crystal & symmetry & system & theory & result & experimental value \\
\hline
Na3BiO4 & P2/c & - & HSE06 & calculated smallest direct band-gap energy Eg,dir 2.72 eV & band gap = 2.61 eV (monoclinic, powder) \\
Zn2AsI & I-42d & - & HSE06 & formation energy per atom -0.4 eV atom⁻¹ & - \\
Ce2NiN3 & No. 71 & - & r²SCAN & bulk modulus K 195 GPa & - \\
L12 titanium trialuminide & - & - & r²SCAN, from the Fermi surface & mean plasma energy ħω_p 6.05 eV & - \\
anilite (Cu7S4) & - & - & r²SCAN & mean atomic volume 15 Å3/atom & volume = 15.48 Å³/atom (diffraction) \\
ordered Hf0.5Zr0.5Ru & No. 225 & (331) surface plane & r²SCAN & surface energy 2.6 J/m^2 & - \\
NaNd3MnTi3O12 & No. 1 & - & HSE06 & density 5.90 g/cc; energy above the lowest-energy combination of other phases 22 meV/atom & - \\
Na3SrTa4O12 & No. 38 & (001) surface plane & r²SCAN & surface energy 1.2 J/m^2 & - \\
Sr5Cu2O8 & No. 139 & - & r²SCAN+rVV10 & bulk modulus K 111 GPa & - \\
BaCaCdSe3 & No. 63 & neutral V_Se defect & HSE06 & M_tot(with vacancy) − M_tot(pristine) 0.00 μB & - \\
YMoN2 & Pnma & neutral N vacancy & r²SCAN & M_tot(with vacancy) − M_tot(pristine) 0.00 μB & - \\
V3MoO6 & No. 146 & - & r²SCAN (on a learned potential's structures, which DFT didn't relax again where its forces were small, with any size correction from that potential's own relaxations) & migration energy Em of Cu_i along the easiest route 2.404 eV & - \\
AgInTeS & I212121 & - & r²SCAN+rVV10 & magnetization M 0.0 μB per atom & - \\
Zr2V3Si4 & No. 14 & - & r²SCAN & formation energy per atom -0.8 eV atom⁻¹ & - \\
Cu2CdSiTeS3 & No. 8 & - & r²SCAN & formation energy per atom -0.5 eV atom⁻¹ & - \\
Zr3Al3C5 & P63/mmc & - & r²SCAN & mean atomic volume 12 Å3/atom & - \\